DFT results

* CuCl-IV: r²SCAN+rVV10 bulk modulus B 71 GPa; vs experiment: CuCl (F-43m): bulk modulus 38.1 GPa (powder, high-pressure neutron diffraction)
* Na<sub>3</sub>TaO<sub>4</sub> (No. 13): r2SCAN bulk modulus B 79 GPa
* Na<sub>3</sub>AlH<sub>6</sub> (No. 225): r2SCAN bulk modulus B 32 GPa
* TaWB<sub>3</sub> (No. 63): PBE bulk modulus B 319 GPa
* Os<sub>2</sub>VAl (No. 225): r2SCAN bulk modulus B 292 GPa
* Tm<sub>3</sub>Co<sub>4</sub>Ni<sub>3</sub>B<sub>2</sub> (No. 12): PBE bulk modulus B 153 GPa
* La<sub>2</sub>Pd<sub>2</sub>In (No. 127): r2SCAN bulk modulus B 75 GPa; vs experiment: bulk modulus 48 GPa (linear compressibilities under hydrostatic pressure)
* K<sub>2</sub>BaCu<sub>3</sub>As<sub>3</sub> (No. 189): r²SCAN+rVV10 bulk modulus B 52 GPa